The (010) face of Al3 As1 P2 in Imm2 (5.9 Å thin film) was studied in PBE, where its surface energy γ equals 0.93 J/m^2. Within PBEsol, the (11-20) surface of Ga2AsSb in R3m (4.2 Å film) is found to have an E_vac − E_CBM of 3.84 eV. rhombohedral BaTiO₃ in R3m was studied in PBEsol, where its cell length a equals 5.635 angstrom and its cell length c equals 6.923 angstrom. Experiment gives it a = 5.654, c = 6.954 Å (diffraction). ScVGe2 in Pmn21 was studied in PET-OMat-S (machine-learned potential), where its E_form equals -0.44 eV atom⁻¹. Within PBEsol, the As_In× defect in ordered InSb₀.₇₅As₀.₂₅ in P4̄3m (simulation box of 32 atoms) (remark: doubtful) is found to have a total magnetic moment per cell of 0.225 μB and a largest single-site spin moment (m_max) of 0.023 μB. Ge1 Pb1 Si2 Sn2 in P3m1 was studied in PBEsol, where its E_form equals 0.21 eV atom⁻¹. The (0001) face of hcp Pb (11.9 Å thin film) was studied in PBEsol, where its computed bandgap energy equals 0.00 eV. Measurements on bulk Pb (Fm-3m) find a band gap of 0 eV (a metal, no gap). Within PBE, Ge1 Hf1 O8 Si1 Zr1 in I4̄ is found to have a hole effective mass (harmonic mean over directions) of 1.552 m_e and an energy relative to the composition-weighted average of Zr₂GeSiO₈ and Hf₂GeSiO₈ in their I4̄ forms of -0.135 meV atom⁻¹. In3 O6 Sc1 in Pc was studied in r²SCAN, where its mean atomic volume equals 12.2 Å³/atom. Within PBE, the Zn_Ga defect in Al1 Ga1 In2 N4 in I4̄ (1/4 substitution) is found to have a cell length a of 4.766 angstrom, a cell length c of 9.456 angstrom, an average bond length at the dopant site (4 nearest neighbors) of 2.048 angstrom and a relative change in mean atomic volume of 0.434 %. Within PBEsol, NiAs-type VP is found to have a computed bandgap energy of 0.00 eV. Within r²SCAN, Fe3Ni4 in R-3m (remark: doubtful: it includes the strain energy of another functional's geometry) is found to have an E_form of 0.00 eV atom⁻¹. A sheet of WSSe in Cm (2 layers) was studied in HSE06@PBE, where its computed min. direct gap equals 2.039 eV. In experiments on WSSe (alloy, P63/mmc), the optical gap is 1.77 eV (1 layer, micro-photoluminescence peak). Within optB88-vdW, Al6 B1 Ga1 N8 in Pm is found to have a CBM effective mass of 0.35 m_e. Within revTPSS, Al1 In1 S1 Te1 in C2 is found to have an E_form of -0.35 eV atom⁻¹. Al1 Ga1 N1 P1 in Pmm2 was studied in MACE-MPA-0 (machine-learned potential), where its E_form equals -0.54 eV atom⁻¹. Within PBE, Ge2 Mo1 Si2 W1 in Amm2 is found to have a mean atomic volume of 14.5 Å³/atom. Hf2SiGeO8 in P-1 was studied in TPSS (remark: doubtful: it includes the strain energy of another functional's geometry), where its energy relative to the composition-weighted average of Hf₃GeO₈ and Si₃GeO₈ in their C2/m forms equals 64.93 meV atom⁻¹. Hf2CN in P4/mmm was studied in PBEsol, where its density of states N(E) averaged over approximately E_F ± 0.2 eV equals 0.216 states/eV per atom and its Fermi-surface average of v_F equals 9.067 10⁵ m/s. The (112̄0) face of ordered Mg₀.₅Zn₀.₅O in P6̄m2 (3.5 Å thin film) was studied in PBEsol, where its E_vac − E_VBM equals 4.87 eV. Within MACE-MPA-0 (machine-learned potential), the (110) surface of Cr in Im-3m (22.1 Å film) is found to have a surface energy γ of 3.07 J/m^2. Measurements on Cr (bcc, Im-3m) find a mean surface energy of 2.2 J/m². The (0001) face of Al1 Ga1 O3 in R3̄ (4.5 Å thin film) was studied in WC, where its E_vac − E_CBM equals 3.19 eV. Within r²SCAN, the (010) surface of In3GaN4 in Cm (5.2 Å film) is found to have a computed bandgap energy of 0.66 eV. Within r2SCAN+D3(BJ), W3MoSe6Te2 in Pm is found to have a hole effective mass (harmonic mean over directions) of 1.004 m_e. Ge3 S1 Se1 Te1 in P3m1 was studied in PBEsol, where its mean atomic volume equals 22.4 Å³/atom. ordered Ga₀.₄Al₀.₆As in Imm2 was studied in PBE (remark: doubtful: it includes the strain energy of another functional's geometry), where its E_form equals -0.42 eV atom⁻¹. Within PBE, the (100) surface of SnGeO4 in Cmmm (6.5 Å film) is found to have an E_vac − E_CBM of 6.90 eV. The (010) face of Mo4 Ta1 in Fmmm (4.5 Å thin film) was studied in PW91, where its density of states N(E) averaged over approximately E_F ± 0.2 eV equals 1.059 states/eV per atom. Within LDA, Hf2ZrS5Se in P3m1 (remark: doubtful: it includes the strain energy of another functional's geometry) is found to have an E_form of -1.73 eV atom⁻¹. Within HSE03, the (110) surface of Si3C2Ge in C2221 (13.6 Å film) is found to have an E_vac − E_CBM of 4.03 eV. Al4PAs3 in Pm was studied in PBEsol, where its hole effective mass (harmonic mean over directions) equals 0.312 m_e, its G_Hill equals 39.67 GPa, its VRH-averaged elastic modulus E equals 101.3 GPa, its highest Γ-point phonon frequency of the simulation cell equals 407.0 cm-1, its Hill-averaged Poisson ratio equals 0.277 and its Vickers hardness H_V from an empirical formula equals 5.991 GPa. The Cl_O defect (4-fold site) in Ag1 Cu7 O4 in P2/m (1/8 substitution) was studied in MACE-MPA-0 (machine-learned potential), where its substitution energy equals 1.88 eV.